Simulation summary

Nb₈Au (No. 139); r2SCAN; unscreened Drude plasma frequency ħω_p: 4.69 eV; lowest principal unscreened plasma frequency: 4.28 eV; lowest plasmon energy: 11.31 eV; −ε1/ε2 at 633 nm: 0.40; solar energy absorption of an opaque layer: 31 %; luminous transmittance of a 10 nm thick film: 19 %
Ti₂VS₆ (No. 2); r²SCAN+rVV10; G-modulus: 29.1 GPa; Young's modulus: 70.5 GPa; Poisson coefficient: 0.21; crystal density: 3.33 g/cm3; bulk modulus: 33.0 GPa; AU: 3.4
AgInNpS₄ (No. 74); r²SCAN shifted to the HSE06 gap; calculated blueshift of the absorption onset from the bandgap: 0.28 eV; lowest photon energy with direct absorption coefficient α_dir ≥ 10 μm⁻¹: 3.03 eV; absorption coefficient at 589 nm from direct transitions: 0.00 per μm; photovoltaic efficiency limit of a 0.5 μm film from direct optical transitions: 14.1 %
hexagonal ReB2 (P63/mmc); r2SCAN; unscreened Drude plasma frequency ħω_p: 6.19 eV; lowest principal unscreened plasma frequency: 4.59 eV; lowest plasmon energy: 1.58 eV; interband absorption onset energy: 1.69 eV; width of the transparency window above the plasmon: 0.11 eV; solar energy absorption of an opaque layer: 51 %
Fr₂NaMoF₆ (No. 225); r²SCAN+U; electron effective mass mn* (density of states): 0.25 m0; effective density of states at the conduction band edge at room temperature: 3.1e+18 cm⁻³; energy offset of the next same-spin conduction band: 0.65 eV; spin splitting between the conduction band edges: 0.23 eV; valence-band hole effective mass: 24 m0; mh* (DOS): 26 m0
PbSe (lead selenide) (No. 194); r²SCAN+rVV10; cell volume per atom: 29 Å³ per atom; vs experimental value: PbSe (Fm-3m): volume 28.67 Å³/atom (298 K, diffraction)
SnAs₃ (No. 25); r2SCAN; Sn 5s partial density of states at the Fermi level per eV per Sn atom: 0.14; Sn 5p partial density of states at the Fermi level per eV per Sn atom: 0.27; As 4s partial density of states at the Fermi level per eV per As atom: 0.039; As 4p partial density of states at the Fermi level per eV per As atom: 0.25
Mg(AsF₆)₂ (magnesium hexafluoroarsenate) (No. 2); r²SCAN+rVV10; elastic tensor component C44: 20.8 GPa; elastic tensor component C55: 19.2 GPa; elastic tensor component C66: 22.9 GPa; elastic tensor component C14: -5.5 GPa; elastic tensor component C15: -3.3 GPa; elastic tensor component C16: -0.7 GPa
InCl₄ (No. 12); HSE06; calculated smallest direct band-gap energy Eg,dir: 4.27 eV; calculated Eg (with SOC): 4.24 eV
C₂₆H₁₉N₃O₆ (No. 5); HSE06; calculated smallest direct band-gap energy Eg,dir: 3.15 eV; calculated Eg (with SOC): 3.15 eV
YNi₄B (No. 191); r2SCAN; main component Vzz of the EFG tensor at B: -0.55 ×10²¹ V/m²; quadrupole asymmetry parameter for boron: 0.00; magnitude of the B quadrupole coupling constant: 0.540 MHz; highest-frequency B NQR line: 0.270 MHz
V14WMo (Cmmm); r2SCAN; G-modulus: 53.7 GPa; Young's modulus: 145 GPa; Poisson coefficient: 0.35; crystal density: 7.53 g/cm3; bulk modulus: 164 GPa; AU: 0.55
CaAg6F12 (P1); r2SCAN; elastic tensor component C44: 9.4 GPa; elastic tensor component C55: 19.9 GPa; elastic tensor component C66: 7.1 GPa; elastic tensor component C14: 1.3 GPa; elastic tensor component C15: 7.9 GPa; elastic tensor component C16: -4.9 GPa
Li₂PbPuCl₈ (No. 2); r²SCAN+rVV10; energy above the convex hull: 58 meV atom⁻¹; crystal binding energy relative to isolated atoms: 3.62 eV/atom; crystal density: 3.86 g/cm3; energy of formation including the spin-orbit interaction: -1.897 eV/atom
ZrVB4 (P6/mmm); r2SCAN; magnitude of the V quadrupole coupling constant: 0.432 MHz; highest-frequency V NQR line: 0.093 MHz; main component Vzz of the EFG tensor at B: 0.20 ×10²¹ V/m²; quadrupole asymmetry parameter for boron: 0.00; magnitude of the B quadrupole coupling constant: 0.194 MHz; highest-frequency B NQR line: 0.097 MHz
Ba₂Au₃Ga₄Sb (No. 115); r2SCAN; cell volume per atom: 24 Å³ per atom